Calculated properties

RbBrF6 (No. 166); r2SCAN + SOC; r2SCAN Eg w/ SOC: 4.02 eV
LiPSeS2 (No. 12); r2SCAN + SOC; r2SCAN Eg w/ SOC: 1.69 eV
gold scandium neptunium oxide (AuSc2NpO8) (No. 12); r2SCAN + SOC; r2SCAN Eg w/ SOC: 0.70 eV
Sr2Sc2B4O11 (No. 2); r2SCAN + SOC; r2SCAN Eg w/ SOC: 5.02 eV
NbCu3Te3Se (No. 160); r2SCAN + SOC; r2SCAN Eg w/ SOC: 0.99 eV
cesium rubidium sodium arsenide (Cs4RbNaAs2) (No. 187); r2SCAN + SOC; r2SCAN Eg w/ SOC: 0.17 eV
HgAg2GeF8 (No. 10); r2SCAN + SOC; r2SCAN Eg w/ SOC: 1.31 eV
cobalt gallium selenide (CoGaSe3) (No. 62); r2SCAN + SOC; r2SCAN Eg w/ SOC: 0.95 eV
C12H11IO (No. 2); r2SCAN + SOC; r2SCAN Eg w/ SOC: 3.72 eV
tantalum cobalt iridium germanide (Ta2CoIrGe2) (No. 6); r2SCAN + SOC; r2SCAN Eg w/ SOC: 1.08 eV
CeO5Se (No. 15); r2SCAN + SOC; r2SCAN Eg w/ SOC: 1.94 eV
C13H10BrNO2 (No. 2); r2SCAN + SOC; r2SCAN Eg w/ SOC: 2.30 eV
BaNb3O7N (Cm); r2SCAN + SOC; r2SCAN Eg w/ SOC: 1.93 eV
rubidium antimonide (RbSb) (No. 19); r2SCAN + SOC; r2SCAN Eg w/ SOC: 0.83 eV [expt.: band gap 0.88 eV]
Bi4SiTe7 (P-3m1); r2SCAN + SOC; r2SCAN Eg w/ SOC: 0.00 eV
AgCuZrSe3 (Cmcm); r2SCAN + SOC; r2SCAN Eg w/ SOC: 0.37 eV
BaSiO3 (No. 14); r2SCAN + SOC; r2SCAN Eg w/ SOC: 5.48 eV
UH12C8O6 (No. 2); r2SCAN + SOC; r2SCAN Eg w/ SOC: 2.40 eV
K4V2O7 (C2/m); r2SCAN + SOC; r2SCAN Eg w/ SOC: 3.87 eV
silver copper sulfide (Ag3CuS2) (No. 1); r2SCAN + SOC; r2SCAN Eg w/ SOC: 0.82 eV [expt.: Ag3CuS2 (I41/amd): optical gap 1.05 eV (at room temperature, by diffuse reflectance, on a powder)]
KTl2F3 (Immm); r2SCAN + SOC; r2SCAN Eg w/ SOC: 2.98 eV
Zr3Sn2Se8 (C2/m); r2SCAN + SOC; r2SCAN Eg w/ SOC: 0.59 eV
rubidium lanthanum fluoride (RbLa3F10) (No. 225); r2SCAN + SOC; r2SCAN Eg w/ SOC: 7.10 eV
Li2RuCdH6 (Cm); r2SCAN + SOC; r2SCAN Eg w/ SOC: 2.80 eV